HfSeTe (I212121) was studied in PBEsol, where its energy of formation equals -0.64 eV per atom.

Within r2SCAN, V3N (No. 187) (cell parameters taken from Mn3N) is found to have a density of states within about 0.2 eV of the Fermi level of 1.051 states/eV per atom and a mean Fermi velocity of 2.167 10⁵ m/s.

Within r2SCAN+rVV10, Ni2Ga2Se5 (No. 164) (remark: without LO-TO splitting) is found to have a top optical phonon of 308 cm⁻¹.

Sc3CrN4 (No. 13) was studied in r2SCAN, where its lattice constant a equals 5.396 Å, its lattice constant b equals 6.250 Å, its lattice constant c equals 5.412 Å, its density equals 4.686 g/cm³, its mean distance to the nearest neighbour equals 2.179 Å and its β of the conventional cell equals 109.4 °.

Within HSE06, D019 Fe3Ga (P63/mmc) (spins 120° order) is found to have a net moment of 0.00 μB per atom.

Within r2SCAN, ordered Ga0.25Al0.75P0.75As0.25 (No. 160) is found to have a hole mass (harmonic mean over directions) of 0.305 m_e, a shear modulus (Hill average) of 51.01 GPa, a Young's modulus (Hill average) of 127.8 GPa, an elastic constant C11 of 163.1 GPa and an elastic constant C12 of 52.19 GPa.

Ti2CSb (No. 194) was studied in r2SCAN, where its bulk modulus equals 145 GPa.

Within PBEsol, RhNi3Al4 (No. 123) is found to have an elastic constant C33 of 236.8 GPa, an elastic constant C44 of 124.3 GPa and a Poisson's ratio (Hill average) of 0.321.

Within PBEsol, BeZnSi2P4 (No. 39) is found to have an energy relative to the I-4 order of 38.86 meV/atom.

O (No. 92) (at 2 GPa) was studied in SCAN+rVV10, where its largest spin moment on one atom equals 0.836 μB.

Within r2SCAN, ordered In0.8Ga0.2Sb (No. 166) (at 3 GPa) is found to have a lattice constant a of 4.202 Å, a lattice constant c of 51.06 Å, a density of 7.258 g/cm³, a mean distance to the nearest neighbour of 2.942 Å, a shortest distance from Sb to its first shell of neighbours of 2.852 Å and a longest distance from Sb to its first shell of neighbours of 3.015 Å.

Within r2SCAN, Zr3Bi2Sb (Cmcm) (-4.5% uniaxial strain along [010], other dimensions held) is found to have a density of states within about 0.4 eV of the Fermi level of 0.582 states/eV per atom, an energy relative to the unstrained cell of 34.02 meV/atom and a uniaxial stress, positive in tension of -10.58 GPa.

Within DD-r2SCANH, CrFCl2 (No. 71) ((001) biaxial strain, ε = +2%) is found to have a largest spin moment on one atom of 2.964 μB.

Within r2SCAN, BeCd4Se3Te2 (No. 44) (cell parameters taken from BeZn4Se3Te2) is found to have a hole mass (harmonic mean over directions) of 0.271 m_e.

Within PBEsol, Ti3Al7 (No. 12) ((001) biaxial strain, ε = -3.6%) is found to have a volume of 14.8 Å³ per atom.

BaVSSe2 (No. 38) (moments aligned ferromagnetically) was studied in vdW-DF-cx, where its net moment equals 0.16 μB per atom.

B11 TiAu (No. 129) (+3% (110) biaxial strain, out-of-plane dimension fixed) was studied in PBEsol, where its reflectance at 589 nm equals 57.51 %, its refractive index at 589 nm equals 3.110, its extinction coefficient at 589 nm equals 3.519, its refractive index at 193 nm equals 1.288 and its extinction coefficient at 193 nm equals 2.365.

Within r2SCAN+rVV10, PbBi2S4 (R-3m) is found to have a lattice constant a of 4.064 Å, a lattice constant c of 38.42 Å, a density of 6.830 g/cm³, a mean distance to the nearest neighbour of 2.823 Å, a shortest distance from S to its first shell of neighbours of 2.731 Å and a longest distance from S to its first shell of neighbours of 2.989 Å. In experiments on PbBi2S4 (galenobismutite, Pnma), the density is 7.04 g/cm³.

Within TM, lime (CaO) (uniaxial strain ε = -1.2% along [110]) is found to have a volume of 13.8 Å³ per atom. As measured, unstrained CaO (Fm-3m) has a volume of 13.95 Å³/atom (298 K, diffraction).

ordered MgS0.125Se0.875 (No. 156) (-4.5% (0001) biaxial strain, out-of-plane dimension fixed) was studied in revPBE0, where its calculated band gap equals 4.78 eV.

Within r2SCAN, Ba3SrNi2As2O12 (P-4m2) is found to have a density of 6.723 g/cm³, a mean distance to the nearest neighbour of 2.067 Å, a lattice constant a of 5.514 Å, a lattice constant c of 7.789 Å and a mean distance from the As site to its 6 nearest neighbours of 1.889 Å.

Within r2SCAN, CuVO3 (No. 204) is found to have a volume of 9.4 Å³ per atom.

antifluorite Mg2C (uniaxial strain ε = -2% along [111]) was studied in SCAN+rVV10, where its volume equals 13.0 Å³ per atom.

Ca2AgPd3Al4 (No. 115) was studied in PET-OMAD-S (machine-learned potential), where its lowest optical phonon at the zone centre (negative if imaginary) equals 58.85 cm⁻¹.

Within LDA (VWN), Bi5SiS5 (No. 12) is found to have a calculated band gap of 0.00 eV.

Within PBEsol+D3, SiF4 (Fdd2) is found to have a volume of 13.3 Å³ per atom. When SiF4 (I-43m) is measured, the volume is 15.83 Å³/atom (diffraction).

NaAuC2 (No. 123) ((001) biaxial strain, ε = -1%) was studied in SCAN+rVV10, where its volume equals 17.1 Å³ per atom.

C32H22O2 (No. 14) (at 2 GPa) was studied in rVV10, where its hole mass (harmonic mean over directions) equals 0.628 m_e.

Within r2SCANh, CaCu3InS4 (No. 40) is found to have a calculated band gap of 1.61 eV.

Within TASK, MgZnS2 (Pmc21) (-3.6% uniaxial strain along [010]) is found to have a mean electron mass of 0.30 electron masses.

Within r2SCAN, Y5ScGa2O2 (No. 38) is found to have a longest distance from Y to its first shell of neighbours of 2.487 Å.

Ni5Ag2Sb (No. 139) was studied in PBEsol (remark: without LO-TO splitting), where its top optical phonon equals 257 cm⁻¹.